Within DFT-r2SCAN, monoclinic EuPS3 (P21/c, no. 14) (at 300 K) is found to have a phononic part of the thermal conductivity for heat flow along the crystallographic a axis of 1.4 W/mK, a κ_L,b of 1.7 W/mK and a lattice thermal conductivity along the c axis of 1.7 W/mK.
Within r2SCAN+rVV10, orthorhombic GeS (Pnma) (at 300 K) is found to have a phonon thermal conductivity of 5.7 W/mK, a lattice thermal conductivity without isotope scattering of 6.0 W/mK, a polycrystalline lattice thermal conductivity (100 nm grain size) of 4.2 W/mK, a thermal diffusivity α (lattice only) of 3.1 mm²/s, a C_V of 1.82 MJ/(m³ K) and an anharmonic phonon line width in % of frequency (heat-capacity-weighted average) of 1.2. Measurements on GeS (Pnma) find a thermal conductivity of 2 W/(m K) (single crystal, 298 K, approximate).
Within r2SCAN+rVV10, tetragonal In2Ba4Te2S5 (P4/mbm, no. 127) (at 600 K) is found to have a phononic part of the thermal conductivity for heat flow along the crystallographic a axis of 0.72 W/mK, a κ_L,b of 0.72 W/mK and a lattice thermal conductivity along the c axis of 0.82 W/mK.
Within DFT-r2SCAN, SrLa2HfO6 (R3) (at 600 K) is found to have a phononic part of the thermal conductivity for heat flow along the crystallographic a axis of 2.7 W/mK, a κ_L,b of 2.7 W/mK and a lattice thermal conductivity along the c axis of 1.9 W/mK.
monoclinic Bi2Sr2O2S3 (C2/m, no. 12) (at 300 K) was studied in DFT-r2SCAN, where its phonon thermal conductivity equals 1.7 W/mK, its lattice thermal conductivity without isotope scattering equals 1.7 W/mK, its polycrystalline lattice thermal conductivity (100 nm grain size) equals 1.5 W/mK, its thermal diffusivity α (lattice only) equals 1.1 mm²/s, its C_V equals 1.65 MJ/(m³ K) and its anharmonic phonon line width in % of frequency (heat-capacity-weighted average) equals 3.9.
monoclinic Sr2FePtO6 (strontium iron platinum oxide) (P21/c, no. 14) (at 300 K) was studied in r2SCAN+U, where its phonon thermal conductivity equals 2.6 W/mK, its lattice thermal conductivity without isotope scattering equals 2.6 W/mK, its polycrystalline lattice thermal conductivity (100 nm grain size) equals 2.2 W/mK, its thermal diffusivity α (lattice only) equals 0.94 mm²/s, its C_V equals 2.79 MJ/(m³ K) and its anharmonic phonon line width in % of frequency (heat-capacity-weighted average) equals 3.3.
tetragonal RuAsO4 (I41md, no. 109) (at 300 K) was studied in DFT-r2SCAN, where its phononic part of the thermal conductivity for heat flow along the crystallographic a axis equals 12 W/mK, its κ_L,b equals 12 W/mK and its lattice thermal conductivity along the c axis equals 18 W/mK.
Within r2SCAN+rVV10, monoclinic Ga2Te2S (Cc, no. 9) (at 300 K) is found to have a phononic part of the thermal conductivity for heat flow along the crystallographic a axis of 3.8 W/mK, a κ_L,b of 3.5 W/mK and a lattice thermal conductivity along the c axis of 5.2 W/mK.
Within r2SCAN+rVV10, orthorhombic TmCsSiS4 (P212121, no. 19) (at 600 K) is found to have a phononic part of the thermal conductivity for heat flow along the crystallographic a axis of 0.60 W/mK, a κ_L,b of 0.80 W/mK and a lattice thermal conductivity along the c axis of 0.31 W/mK.
trigonal FeGaIrO6 (iron gallium iridium oxide) (P-31c, no. 163) (at 300 K) was studied in r2SCAN+U, where its phononic part of the thermal conductivity for heat flow along the crystallographic a axis equals 6.5 W/mK, its κ_L,b equals 6.5 W/mK and its lattice thermal conductivity along the c axis equals 5.5 W/mK.
Within DFT-r2SCAN, TbScO3 (Pnma) (at 300 K) is found to have a phonon thermal conductivity of 3.7 W/mK, a lattice thermal conductivity without isotope scattering of 3.7 W/mK, a polycrystalline lattice thermal conductivity (100 nm grain size) of 2.5 W/mK, a thermal diffusivity α (lattice only) of 1.4 mm²/s, a C_V of 2.66 MJ/(m³ K) and an anharmonic phonon line width in % of frequency (heat-capacity-weighted average) of 3.3. In the lab, it shows a thermal conductivity of 2.9 W/(m K) (350 K, 3-omega).
Within r2SCAN+rVV10, rhombohedral SnGeTe2 (R3m, no. 160) (at 300 K) is found to have a phonon thermal conductivity of 2.3 W/mK, a lattice thermal conductivity without isotope scattering of 2.3 W/mK, a polycrystalline lattice thermal conductivity (100 nm grain size) of 1.7 W/mK, a thermal diffusivity α (lattice only) of 1.7 mm²/s, a C_V of 1.30 MJ/(m³ K) and an anharmonic phonon line width in % of frequency (heat-capacity-weighted average) of 1.4.
monoclinic Sr2CoWO6 (strontium cobalt tungsten oxide) (P21/c, no. 14) (at 600 K) was studied in r2SCAN+U, where its phononic part of the thermal conductivity for heat flow along the crystallographic a axis equals 2.0 W/mK, its κ_L,b equals 1.9 W/mK and its lattice thermal conductivity along the c axis equals 2.0 W/mK.
tetragonal Ba5Y8Mn4O21 (barium yttrium manganese oxide) (I4/m, no. 87) (at 600 K) was studied in r2SCAN+U, where its phonon thermal conductivity equals 1.8 W/mK, its lattice thermal conductivity without isotope scattering equals 1.8 W/mK, its polycrystalline lattice thermal conductivity (100 nm grain size) equals 1.6 W/mK, its thermal diffusivity α (lattice only) equals 0.65 mm²/s, its C_V equals 2.72 MJ/(m³ K) and its anharmonic phonon line width in % of frequency (heat-capacity-weighted average) equals 6.5.
Zn2Al3CrO8 (R-3m) (at 600 K) was studied in r2SCAN+U, where its phonon thermal conductivity equals 14 W/mK, its lattice thermal conductivity without isotope scattering equals 14 W/mK, its polycrystalline lattice thermal conductivity (100 nm grain size) equals 8.8 W/mK, its thermal diffusivity α (lattice only) equals 3.5 mm²/s, its C_V equals 3.87 MJ/(m³ K) and its anharmonic phonon line width in % of frequency (heat-capacity-weighted average) equals 1.8.
tetragonal Zr2FePtSb2 (zirconium iron platinum antimonide) (I-42d, no. 122) (at 600 K) was studied in DFT-r2SCAN, where its phonon thermal conductivity equals 4.7 W/mK, its lattice thermal conductivity without isotope scattering equals 4.8 W/mK, its polycrystalline lattice thermal conductivity (100 nm grain size) equals 3.5 W/mK, its thermal diffusivity α (lattice only) equals 2.3 mm²/s, its C_V equals 2.02 MJ/(m³ K) and its anharmonic phonon line width in % of frequency (heat-capacity-weighted average) equals 1.2.
Within DFT-r2SCAN, CsAgF3 (I4/mcm) (at 300 K) is found to have a phononic part of the thermal conductivity for heat flow along the crystallographic a axis of 1.2 W/mK, a κ_L,b of 1.2 W/mK and a lattice thermal conductivity along the c axis of 2.5 W/mK.
tetragonal Sr3GeO5 (P4/ncc, no. 130) (at 600 K) was studied in DFT-r2SCAN, where its phonon thermal conductivity equals 1.4 W/mK, its lattice thermal conductivity without isotope scattering equals 1.4 W/mK, its polycrystalline lattice thermal conductivity (100 nm grain size) equals 1.4 W/mK, its thermal diffusivity α (lattice only) equals 0.57 mm²/s, its C_V equals 2.53 MJ/(m³ K) and its anharmonic phonon line width in % of frequency (heat-capacity-weighted average) equals 7.9.
tetragonal Mg7NiO8 (magnesium nickel oxide) (P4/mmm, no. 123) (at 600 K) was studied in r2SCAN+U, where its phononic part of the thermal conductivity for heat flow along the crystallographic a axis equals 16 W/mK, its κ_L,b equals 16 W/mK and its lattice thermal conductivity along the c axis equals 16 W/mK.
Within r2SCAN+U, tetragonal MnHfAs2O8 (I-4m2, no. 119) (at 300 K) is found to have a phononic part of the thermal conductivity for heat flow along the crystallographic a axis of 6.7 W/mK, a κ_L,b of 6.7 W/mK and a lattice thermal conductivity along the c axis of 8.0 W/mK.
Within r2SCAN+rVV10, rhombohedral KLaTe2 (potassium lanthanum telluride) (R-3m, no. 166) (at 300 K) is found to have a phononic part of the thermal conductivity for heat flow along the crystallographic a axis of 3.6 W/mK, a κ_L,b of 3.6 W/mK and a lattice thermal conductivity along the c axis of 1.8 W/mK.
Within DFT-r2SCAN, MgZn3O4 (Pmn21) (at 600 K) is found to have a phonon thermal conductivity of 12 W/mK, a lattice thermal conductivity without isotope scattering of 12 W/mK, a polycrystalline lattice thermal conductivity (100 nm grain size) of 7.1 W/mK, a thermal diffusivity α (lattice only) of 3.6 mm²/s, a C_V of 3.28 MJ/(m³ K) and an anharmonic phonon line width in % of frequency (heat-capacity-weighted average) of 2.5.
FeOsO4 (I41md) (at 300 K) was studied in r2SCAN+U, where its phonon thermal conductivity equals 16 W/mK, its lattice thermal conductivity without isotope scattering equals 17 W/mK, its polycrystalline lattice thermal conductivity (100 nm grain size) equals 8.9 W/mK, its thermal diffusivity α (lattice only) equals 5.7 mm²/s, its C_V equals 2.90 MJ/(m³ K) and its anharmonic phonon line width in % of frequency (heat-capacity-weighted average) equals 1.4.
Within r2SCAN+rVV10, Ba2P2S6 (P21/c) (at 300 K) is found to have a phonon thermal conductivity of 1.4 W/mK, a lattice thermal conductivity without isotope scattering of 1.4 W/mK, a polycrystalline lattice thermal conductivity (100 nm grain size) of 0.96 W/mK, a thermal diffusivity α (lattice only) of 1.0 mm²/s, a C_V of 1.41 MJ/(m³ K) and an anharmonic phonon line width in % of frequency (heat-capacity-weighted average) of 2.3.
orthorhombic Fe3Sr2O3Se2 (Pbam, no. 55) (at 300 K) was studied in DFT-r2SCAN, where its phononic part of the thermal conductivity for heat flow along the crystallographic a axis equals 2.0 W/mK, its κ_L,b equals 1.4 W/mK and its lattice thermal conductivity along the c axis equals 3.6 W/mK.
Within DFT-r2SCAN, tetragonal Tm4Na5Si4O16F (I-4, no. 82) (at 300 K) is found to have a phononic part of the thermal conductivity for heat flow along the crystallographic a axis of 1.7 W/mK, a κ_L,b of 1.7 W/mK and a lattice thermal conductivity along the c axis of 2.4 W/mK.
Within DFT-r2SCAN, V2Co2GaSb (I-42d) (at 600 K) is found to have a phononic part of the thermal conductivity for heat flow along the crystallographic a axis of 7.9 W/mK, a κ_L,b of 7.9 W/mK and a lattice thermal conductivity along the c axis of 6.7 W/mK.
monoclinic ThTi2O6 (thorium titanium oxide) (C2/c, no. 15) (at 600 K) was studied in DFT-r2SCAN, where its phonon thermal conductivity equals 2.5 W/mK, its lattice thermal conductivity without isotope scattering equals 2.5 W/mK, its polycrystalline lattice thermal conductivity (100 nm grain size) equals 2.2 W/mK, its thermal diffusivity α (lattice only) equals 0.79 mm²/s, its C_V equals 3.15 MJ/(m³ K) and its anharmonic phonon line width in % of frequency (heat-capacity-weighted average) equals 6.8.
Within DFT-r2SCAN, Sr6HfO8 (Fm-3m) (at 300 K) is found to have a phonon thermal conductivity of 4.8 W/mK, a lattice thermal conductivity without isotope scattering of 4.8 W/mK, a polycrystalline lattice thermal conductivity (100 nm grain size) of 3.1 W/mK, a thermal diffusivity α (lattice only) of 2.3 mm²/s, a C_V of 2.07 MJ/(m³ K) and an anharmonic phonon line width in % of frequency (heat-capacity-weighted average) of 2.8.
CaFeO2Cl (C2/m) (at 300 K) was studied in r2SCAN+U, where its phonon thermal conductivity equals 5.0 W/mK, its lattice thermal conductivity without isotope scattering equals 5.1 W/mK, its polycrystalline lattice thermal conductivity (100 nm grain size) equals 3.7 W/mK, its thermal diffusivity α (lattice only) equals 2.4 mm²/s, its C_V equals 2.11 MJ/(m³ K) and its anharmonic phonon line width in % of frequency (heat-capacity-weighted average) equals 2.0.
tetragonal CdMgGe2As4 (I-4, no. 82) (at 300 K) was studied in r2SCAN+rVV10, where its phononic part of the thermal conductivity for heat flow along the crystallographic a axis equals 8.6 W/mK, its κ_L,b equals 8.6 W/mK and its lattice thermal conductivity along the c axis equals 8.0 W/mK.
Within DFT-r2SCAN, BiScTeO6 (P-31c) (at 300 K) is found to have a phonon thermal conductivity of 3.6 W/mK, a lattice thermal conductivity without isotope scattering of 3.6 W/mK, a polycrystalline lattice thermal conductivity (100 nm grain size) of 2.8 W/mK, a thermal diffusivity α (lattice only) of 1.5 mm²/s, a C_V of 2.35 MJ/(m³ K) and an anharmonic phonon line width in % of frequency (heat-capacity-weighted average) of 1.9.